Simulation summary

hexagonal Mn2Ge in P63/mmc, #194
functional: HISS
remark: doubtful
mean atomic volume: 17.6 A^3/atom

rhombohedral Ga4BP4Sb in R3m, #160, at 3 GPa
functional: optPBE-vdW
mean atomic volume: 20.1 A^3/atom

monoclinic GaAl3N2P2 in Pm, #6
functional: LDA
mean atomic volume: 14.6 A^3/atom

rhombohedral indium(II) selenide
functional: vdW-DF2
mean atomic volume: 33.8 A^3/atom

monoclinic AgGaTe2O8 in C2/m, #12
functional: HSE06
remark: doubtful: it relaxed to a cell whose proportions differ from the given one's by over 8%
mean atomic volume: 16.0 A^3/atom

tetragonal AlPt5P in P4/mmm, #123
functional: TM
mean atomic volume: 14.7 A^3/atom

trigonal Cs2PtC2 in P-3m1, #164
functional: r2SCAN
mean atomic volume: 29.4 A^3/atom
measured: volume = 28.71 Å³/atom (diffraction)

CaMgPd6 in P4/mmm
functional: LDA
mean atomic volume: 15.3 A^3/atom

monoclinic Fr2Tl2I3Br in Pm, #6
functional: rVV10
mean atomic volume: 48.7 A^3/atom

tetragonal Mo2NbSi2 in P4/mbm, #127
functional: r2SCAN
mean atomic volume: 14.8 A^3/atom

monoclinic MgHgZn3S3Te2 in Cm, #8
functional: r2SCAN
mean atomic volume: 24.8 A^3/atom

Mg2Zn2S3Se in Pm, -0.8% uniaxial strain along [010]
functional: r2SCAN
mean atomic volume: 21.9 A^3/atom